According to r²SCAN, Li7TaAs4 in C2/c, no. 15 has a density of 3.949 g/cm³, a mean distance to the nearest neighbour of 2.552 Å, a lattice constant a of 13.49 Å, a lattice constant b of 6.111 Å, a lattice constant c of 12.09 Å and a β of the conventional cell of 116.7 °. According to PBEsol, cubic perovskite cesium trifluorostannate has a density of 4.900 g/cm³, a mean distance to the nearest neighbour of 2.551 Å, a lattice constant a of 4.711 Å and a mean distance from the Sn site to its 6 nearest neighbours of 2.356 Å. According to LDA, BaCaHf2O6 in P4/mmm, no. 123 has a density of 7.697 g/cm³, a mean distance to the nearest neighbour of 2.196 Å, a lattice constant a of 4.082 Å, a lattice constant c of 8.160 Å and a mean distance from the Hf site to its 6 nearest neighbours of 2.041 Å. According to PBEsol, Sc6AlN7 in R-3m, no. 166 has a density of 4.361 g/cm³, a mean distance to the nearest neighbour of 2.200 Å, a lattice constant a of 3.124 Å, a lattice constant c of 53.38 Å and a mean distance from the Al site to its 6 nearest neighbours of 2.125 Å. In the lab, unstrained ZrW2 (Cu2Mg type, Fd-3m) shows a density of 14.31 g/cm³. According to PBE, ZrW2 in Fd-3m (-2.4% biaxial strain in the (001) plane) has a density of 13.91 g/cm³, a mean distance to the nearest neighbour of 2.798 Å, a shortest distance from W to its first shell of neighbours of 2.642 Å, a longest distance from W to its first shell of neighbours of 2.709 Å and a strain normal to the (001) plane of 2.551 %. According to PBEsol, Zr3Ge3N8 in Imm2, no. 44 has a density of 5.902 g/cm³, a mean distance to the nearest neighbour of 1.966 Å, a lattice constant a of 5.957 Å, a lattice constant b of 6.265 Å and a mean distance from the Zr site to its first shell of neighbours of 2.153 Å. According to PBEsol, In3PAsSb in Cm has a density of 5.420 g/cm³, a mean distance to the nearest neighbour of 2.611 Å, a lattice constant a of 14.45 Å, a lattice constant b of 4.355 Å, a lattice constant c of 6.156 Å and a β of the conventional cell of 115.2 °. In the lab, GeSSe (β) shows a density of 3.6 g/cm³ (phase obtained by shock compression). At the r²SCAN level, GeSSe in C2, no. 5 shows a density of 4.768 g/cm³, a mean distance to the nearest neighbour of 2.464 Å, a lattice constant a of 12.21 Å, a lattice constant b of 7.119 Å, a lattice constant c of 7.126 Å and a β of the conventional cell of 124.3 °. As measured, CeCuSn (P63mc) has a = 4.583, c = 7.865 Å (polycrystal, powder X-ray diffraction). At the PBEsol level, CeCuSn in P63mc, no. 186 shows a density of 8.122 g/cm³, a mean distance to the nearest neighbour of 2.785 Å, a lattice constant a of 4.566 Å, a lattice constant c of 7.302 Å and a mean distance from the Cu site to its 7 nearest neighbours of 2.874 Å. According to PBE, VZr2CN2 in I4mm, no. 107 (remark: doubtful) has a density of 6.599 g/cm³, a mean distance to the nearest neighbour of 2.151 Å, a lattice constant a of 3.198 Å, a lattice constant c of 13.45 Å and a mean distance from the V site to its 6 nearest neighbours of 2.228 Å. At the PBE level, Hg2ZnS2Se in P3m1, no. 156 shows a density of 6.533 g/cm³, a mean distance to the nearest neighbour of 2.519 Å, a lattice constant a of 4.157 Å and a mean distance from the Hg site to its 4 nearest neighbours of 2.609 Å. In experiments on TiZr2Al (Fm-3m), a = 6.842 Å. At the PBE level, L21 TiZr2Al (remark: not the ground state) shows a density of 5.346 g/cm³, a mean distance to the nearest neighbour of 2.961 Å, a lattice constant a of 6.838 Å and a mean distance from the Ti site to its 8 nearest neighbours of 2.961 Å. According to r²SCAN, Zn2SeTe in R3m has a density of 5.470 g/cm³, a mean distance to the nearest neighbour of 2.503 Å, a lattice constant a of 4.170 Å, a lattice constant c of 20.40 Å and a mean distance from the Zn site to its 4 nearest neighbours of 2.554 Å. In experiments on unstrained SnTe (rock salt, Fm-3m), the density is 6410 kg/m³ (300 K). At the PBEsol level, rock-salt SnTe in Fm-3m (+2% biaxial strain in the (110) plane) shows a density of 6.449 g/cm³, a mean distance to the nearest neighbour of 3.149 Å, a shortest distance from Sn to its first shell of neighbours of 3.149 Å, a longest distance from Sn to its first shell of neighbours of 3.201 Å and a strain normal to the (110) plane of -1.341 %. At the PBE level, MoCoAl2 in P4/mmm, no. 123 shows a density of 6.441 g/cm³, a mean distance to the nearest neighbour of 2.530 Å, a lattice constant a of 2.770 Å, a lattice constant c of 7.016 Å and a mean distance from the Mo site to its 8 nearest neighbours of 2.798 Å. According to PBEsol, Mg3Zr2O7 in Cmc21, no. 36 has a density of 4.495 g/cm³, a mean distance to the nearest neighbour of 2.018 Å, a lattice constant a of 18.62 Å, a lattice constant b of 5.359 Å, a lattice constant c of 5.439 Å and a mean distance from the Zr site to its 6 nearest neighbours of 2.099 Å. At the PBEsol level, HfSiCN in R3m, no. 160 shows a density of 9.737 g/cm³, a mean distance to the nearest neighbour of 2.075 Å, a lattice constant a of 2.989 Å, a lattice constant c of 15.38 Å and a mean distance from the Si site to its 6 nearest neighbours of 2.039 Å. In experiments on Cs2SnBr6 (Fm-3m), a = 10.826 Å (cubic vacancy-ordered perovskite, powder XRD). According to PBE, cesium hexabromostannate(IV) (Cs2SnBr6) in Fm-3m, no. 225 has a density of 4.030 g/cm³, a mean distance to the nearest neighbour of 2.951 Å, a lattice constant a of 11.25 Å and a mean distance from the Br site to its first shell of neighbours of 2.657 Å. At the PBEsol level, Nb2MoN3 in P-6m2, no. 187 shows a density of 8.617 g/cm³, a mean distance to the nearest neighbour of 2.192 Å, a lattice constant a of 2.912 Å, a lattice constant c of 8.497 Å and a mean distance from the Nb site to its 6 nearest neighbours of 2.209 Å. At the r2SCAN+rVV10 level, In2Al4N3Sb3 in P3m1 shows a density of 5.534 g/cm³, a mean distance to the nearest neighbour of 2.280 Å, a lattice constant a of 3.236 Å, a lattice constant c of 24.64 Å and a mean distance from the In site to its first shell of neighbours of 2.201 Å. At the LDA level, GeZrO3 in Amm2, no. 38 shows a density of 5.160 g/cm³, a mean distance to the nearest neighbour of 1.935 Å, a lattice constant a of 3.948 Å, a lattice constant b of 5.756 Å, a lattice constant c of 5.999 Å and a mean distance from the Ge site to its first shell of neighbours of 1.875 Å. At the PBE+D3(BJ) level, HfZrSnS6 in P3m1, no. 156 shows a density of 4.880 g/cm³, a mean distance to the nearest neighbour of 2.557 Å, a lattice constant a of 3.633 Å, a lattice constant c of 17.29 Å and a mean distance from the S site to its 3 nearest neighbours of 2.557 Å. According to PBEsol, double perovskite Cs2InBiBr6 in Fm-3m has a density of 4.487 g/cm³, a mean distance to the nearest neighbour of 3.116 Å, a lattice constant a of 11.65 Å and a mean distance from the Bi site to its 6 nearest neighbours of 2.850 Å. According to PBE, Ru5Ni3Ag2 in Cmmm, no. 65 has a density of 10.88 g/cm³, a mean distance to the nearest neighbour of 2.576 Å, a lattice constant a of 3.714 Å, a lattice constant b of 18.52 Å, a lattice constant c of 3.980 Å and a mean distance from the Ni site to its 12 nearest neighbours of 2.675 Å.